According to RPBE, fluorite-type PtGa2 (Fm-3m) (remark: without LO-TO splitting) has a highest-frequency Γ mode without LO–TO splitting of 155 cm^-1.

According to PBE, SnGeN2 (No. 160) (remark: without LO-TO splitting) has a highest-frequency Γ mode without LO–TO splitting of 756 cm^-1.

At the MACE-MPA-0 (machine-learned potential) level, hexagonal Rb3Sb (P63/mmc) (-1.5% uniaxial strain along [1-100]) (remark: without LO-TO splitting) shows a highest-frequency Γ mode without LO–TO splitting of 87 cm^-1.

According to PBEsol, CsCl-type LiHg (+1.5% axial strain in the [110] direction) (remark: without LO-TO splitting) has a highest-frequency Γ mode without LO–TO splitting of 282 cm^-1.

According to PET-MAD-S 1.6 (machine-learned potential), Ge5Si3 (No. 156) (ε_biax = +0.5% in the (0001) plane) (remark: without LO-TO splitting) has a highest-frequency Γ mode without LO–TO splitting of 401 cm^-1.

According to PET-MAD-S 1.6+D3(BJ) (machine-learned potential), Ta2Nb4AsP5 (No. 44) (remark: without LO-TO splitting) has a highest-frequency Γ mode without LO–TO splitting of 370 cm^-1.

According to PBE, Cd2MgMoO6 (No. 87) (remark: without LO-TO splitting) has a highest-frequency Γ mode without LO–TO splitting of 807 cm^-1.

According to PBE+D3(BJ), HfSe2 (No. 164) (pressure: 2 GPa) (remark: without LO-TO splitting) has a highest-frequency Γ mode without LO–TO splitting of 227 cm^-1.

At the revPBE level, B1 LaAs (remark: without LO-TO splitting) shows a highest-frequency Γ mode without LO–TO splitting of 116 cm^-1.

At the PBEsol level, BaSrHfSnO6 (P42/mmc) (remark: without LO-TO splitting) shows a highest-frequency Γ mode without LO–TO splitting of 815 cm^-1.

According to GFN1-xTB (tight binding), anatase TiO2 (No. 141) (ε_biax = -3% in the (100) plane) (remark: without LO-TO splitting) has a highest-frequency Γ mode without LO–TO splitting of 591 cm^-1. When unstrained TiO2 (anatase, I41/amd) is measured, the highest zone-centre phonon is 639 cm⁻¹ (powder, Raman).

At the PET-OMAD-S (machine-learned potential) level, K4PI (No. 166) (remark: without LO-TO splitting) shows a highest-frequency Γ mode without LO–TO splitting of 223 cm^-1.